Calculated properties

C$_{20}$H$_{28}$F$_{2}$O$_{4}$ (space group P2$_{1}$/c, no. 14) by HSE06+D3(BJ) → calculated E$_{g}$^dir 5.365 eV, polycrystalline shear modulus in the Voigt-Reuss-Hill approximation 4.55 GPa, VRH Young's modulus 11.68 GPa, isotropic Poisson ratio (VRH) 0.283
TiSOCl6 (space group P-1), -1% biaxial strain in the (001) plane by HSEsol → calculated E$_{g}$^dir 3.660 eV
ordered SrTa$_{0.5}$Nb$_{0.5}$NO$_{2}$ (space group P4cc, no. 103), at 7.5 GPa by DFT-LDA → calculated E$_{g}$^dir 1.075 eV
BaSe$_{2}$S (space group P$\bar{4}$2$_{1}$m, no. 113) by M06-SX → calculated E$_{g}$^dir 2.415 eV
CdZnGeSe$_{4}$ (space group I$\bar{4}$, no. 82), -3% biaxial strain in the (001) plane by TASK → calculated E$_{g}$^dir 2.067 eV
ordered GaSe$_{0.5}$S$_{0.5}$ (space group Cm, no. 8), -2% uniaxial strain along [100] by HSE06+D3 → calculated E$_{g}$^dir 2.641 eV, strain-induced change in total energy 2.178 meV atom⁻¹, uniaxial stress σ (positive in tension) -1.409 GPa
Sr3Al3Ge2TaO14 (space group P321), on the lattice of Sr3Ga3Ge2TaO14 by HSE06 hybrid DFT → calculated E$_{g}$^dir 5.758 eV
MgZn$_{2}$O$_{3}$ (space group P3m1, no. 156) by TPSS → calculated E$_{g}$^dir 1.411 eV [expt.: MgZn2O3 (alloy, P63mc): band gap = 3.99 eV (film, optical transmission)]
Zn$_{2}$OSe (space group P4/nmm, no. 129) by r2SCAN meta-GGA → calculated E$_{g}$^dir 1.340 eV
Pb$_{3}$CdSe$_{4}$ (space group I4/mmm, no. 139), at 8 GPa by M06-SX → calculated E$_{g}$^dir 0.194 eV
CO2 (space group Pbcn) by evGW0@PBEsol → calculated E$_{g}$^dir 10.87 eV
ordered AlTe$_{0.5}$Se$_{0.5}$ (space group P$\bar{6}$m2, no. 187), on the lattice of Ga2TeSe by PBEsol+D3(BJ) → calculated E$_{g}$^dir 0.912 eV
Cs$_{6}$OTe$_{2}$ (space group P$\bar{3}$m1, no. 164), at 0.5 GPa by DD-r²SCANH → calculated E$_{g}$^dir 3.459 eV, median ħω of optical transitions 6.953 eV
α-boron oxide by PBE0@PBE → calculated E$_{g}$^dir 9.548 eV
S (space group P21/c), +2% biaxial strain in the (010) plane, other dimensions held by revM06 → calculated E$_{g}$^dir 5.119 eV
SrPtO3 (space group Cmcm) by HSE06 hybrid DFT → calculated E$_{g}$^dir 2.851 eV
AgAlS2 (space group Pna21), +3% uniaxial strain along [001], other dimensions held by HSE12s → calculated E$_{g}$^dir 3.315 eV, strain-induced change in total energy 6.831 meV atom⁻¹, uniaxial stress σ (positive in tension) 3.361 GPa [expt.: unstrained AgAlS2 (chalcopyrite, I-42d): band gap = 3.13 eV]
bismuth tungstate (space group C2/m, no. 12), -4.5% uniaxial strain along [010] by optB88-vdW → calculated E$_{g}$^dir 2.261 eV
gallium antimonate (space group C2/m, no. 12), +1.5% shear strain between [010] and [001] by MVS → calculated E$_{g}$^dir 2.819 eV
Sr2CdH6 (space group I4/mmm) by TPSSh → calculated E$_{g}$^dir 3.029 eV
ordered Cd$_{0.75}$Hg$_{0.25}$Te (space group Fmm2, no. 42), +0.75% uniaxial strain along [110] by GW (G0W0 from r²SCAN) → calculated E$_{g}$^dir 1.119 eV [expt.: Cd0.75Hg0.25Te (alloy, F-43m): optical gap = 1.03 eV (film, electrodeposited, annealed at 300 C, optical absorption)]
C$_{5}$RuSe$_{5}$ (space group C2/c, no. 15) by HSE06 hybrid DFT → calculated E$_{g}$^dir 1.917 eV, hole effective mass (harmonic mean over directions) 1.033 m_0
ordered Ba$_{0.25}$Ca$_{0.75}$O (space group Cmmm, no. 65) by HSE12s → calculated E$_{g}$^dir 4.624 eV
lanthanum zirconate (space group Fd$\bar{3}$m, no. 227), -2% biaxial strain in the (001) plane by HSE06 hybrid DFT → calculated E$_{g}$^dir 5.557 eV, strain-induced change in total energy 11.45 meV atom⁻¹, mean in-plane stress (negative in compression) -6.568 GPa